{"formula": "cubic ZnS", "case": "-2% biaxial strain in the (111) plane", "xc": "PET-OMAD-S+D3(BJ) (machine-learned potential)", "remark": "without LO-TO splitting", "highest Γ-point phonon frequency [cm⁻¹]": 307, "lab value": "unstrained ZnS (F-43m): highest zone-centre phonon 277 cm⁻¹ (Raman scattering at room temperature)"}